Calculated properties

We ran PBEsol on BiSbSe4 [P-6m2] and found that its formation energy is -0.02 eV per atom.
We ran PBE on rocksalt ZrN [Fm3̄m] (+1.5% (001) biaxial strain) and found that its density is 7.033 g/cm³, its mean distance to the nearest neighbour is 2.283 Å, its shortest distance from Zr to its first shell of neighbours is 2.283 Å, its longest distance from Zr to its first shell of neighbours is 2.333 Å and its strain normal to the (001) plane is -0.647 %. In the lab, unstrained ZrN (cubic, Fm-3m) shows a density of 7.32 g/cm³ (293 K).
When SnGe₄Si [Imm2] is calculated with PBEsol, the longest distance from Si to its first shell of neighbours is 2.565 Å.
When ScPb₂TaO₆ [Pmm2] is calculated with HSE06, the theoretical smallest direct gap is 3.819 eV.
We ran PBEsol on A-Nd₂O₃ ((0001) biaxial strain, ε∥ = +1.5%, ε⊥ = 0) and found that its net magnetic moment is 1.20 μB per atom.
When Pb₄Mg₄S₇Se [Cm] (-0.5% (100) biaxial strain) is calculated with PBEsol, the hole mass (harmonic mean over directions) is 0.370 m_e, the energy relative to the unstrained cell is 0.199 meV/atom and the mean in-plane stress, positive in tension is -0.214 GPa.
When RhNi2 [P-3m1] is calculated with PBE, the density is 9.936 g/cm³, the mean distance to the nearest neighbour is 2.531 Å, the lattice constant a is 2.611 Å, the lattice constant c is 6.237 Å and the mean distance from the Ni site to its 12 nearest neighbours is 2.580 Å.
We ran PET-OMat-S (machine-learned potential) on TaNbN2 [P-6m2] (remark: without LO-TO splitting) and found that its highest zone-center phonon frequency is 623 cm⁻¹.
When marcasite-type OsAs₂ (+1% (010) biaxial strain) is calculated with HSE06@PBE, the theoretical band gap is 1.19 eV. In the lab, unstrained OsAs2 (Pnnm) shows an optical gap of 0.9 eV (298 K, diffuse reflectance).
When a 2D sheet of MgSnS₂ is calculated with PBE+rVV10L (remark: doubtful), the ionization potential is 6.12 eV.
We ran mBJ on LiCrO₂ [C2/m] and found that its net magnetic moment is 0.00 μB per atom.
When TaMoSe₂Te₂ [P6̄m2] (+3.6% (0001) biaxial strain) is calculated with vdW-DF-cx, the density of states within about 0.2 eV of the Fermi level is 0.602 states/eV per atom.
When cubic perovskite BaTiO₃ is calculated with LDA, the volume is 12.3 Å³ per atom. In experiments on BaTiO3 (Pm-3m), the volume is 12.89 Å³/atom (diffraction).
When InAlO3 [Cm] is calculated with PBE, the theoretical band gap is 2.11 eV.
When rutile HfO₂ is calculated with SevenNet-0 (machine-learned potential), the volume is 12.7 Å³ per atom. Measurements on HfO2 (P21/c) find a volume of 11.53 Å³/atom (diffraction).
When CoNi₇Al₈ [Pmmm] (-0.5% (001) biaxial strain) is calculated with PBE, the net magnetic moment is 0.04 μB per atom.
When a 2D sheet of InOCl is calculated with BLYP, the ionization potential is 7.34 eV.
We ran PBE on Ca3ZrTi2O9 [P4/mmm] and found that its theoretical band gap is 1.61 eV.
When Ti3NiSi4 [Pmm2] (at 8 GPa) is calculated with r2SCAN, the theoretical band gap is 0.00 eV.
When BaPbHf₂O₆ [P4/mmm] (at a pressure of 2.5 GPa) is calculated with r²SCAN+rVV10, the theoretical smallest direct gap is 4.115 eV.
We ran PBE on In3Ga3P4As2 [Cm] and found that its theoretical smallest direct gap is 0.280 eV.
When ZnCr2O4 [I41/amd] (+1.5% biaxial strain in the (001) plane) is calculated with PBEsol, the net magnetic moment is 0.00 μB per atom.
We ran PBE+U on LiCoVF₆ [P321] and found that its theoretical gap between filled and empty bands at the mesh's k-points, which can be wider than the band gap (0 if under 0.1 eV) is 2.41 eV.
When GeSi₇ [R3m] (under uniaxial strain of -1.5% in the [0001] direction) is calculated with PBEsol, the theoretical smallest direct gap is 1.018 eV.